First-principles data

ordered Ti0.5Hf0.5Si (space group Pmmm) by RPBE (remark: doubtful: it includes the strain energy of another functional's geometry) -> energy of formation -0.4 eV/atom
Na4AuCuP2 (space group C2/m) by GGA-PBE -> lattice constant a 6.938 Å, lattice constant b 8.731 Å, lattice constant c 5.507 Å, density 4.126 g/cm³, mean distance to the nearest neighbour 2.628 Å, β of the conventional cell 90.94 °
LuGaO3 (space group I4/mcm), constrained to the LuAlO3 lattice by rSCAN -> calculated band gap 4.3 eV
Cr2GeO4F2 (space group Pnma) by GGA-PBEsol (remark: not the ground state) -> energy of formation -2.1 eV/atom
SiGe (space group P-3m1), +4.5% biaxial strain in the (0001) plane by Tersoff (force field) -> volume 23 Å³/atom
ordered W0.5Mo0.5O3 (space group P2_1/m) by PET-MAD-S 1.6 (machine-learned potential) -> lowest optical phonon at the zone centre (negative if imaginary) -190.2 cm⁻¹
WMoTe4, sheet by HSE -> electron affinity 3.6 eV
Te (space group Pm-3m) by GGA-PBE -> volume 33 Å³/atom; vs measured: Te (P3121): volume 33.94 Å³/atom (diffraction)
fluorite-type NiSi2, +2% axial strain in the [111] direction by PET-OMAD-S (machine-learned potential) -> lowest optical phonon at the zone centre (negative if imaginary) 295.8 cm⁻¹
ordered Hf0.5Zr0.5O2 (space group I-4m2) by GGA-PBEsol -> lattice constant a 3.986 Å, lattice constant c 10.56 Å, density 6.602 g/cm³, mean distance to the nearest neighbour 2.057 Å
La2NiZnS6 (space group R-3), at a pressure of 2 GPa by BLYP -> calculated band gap 0.0 eV
Eu4Ag3InAs4 (space group P-6m2) by MACE-MPA-0 (machine-learned potential) -> elastic constant C44 21.91 GPa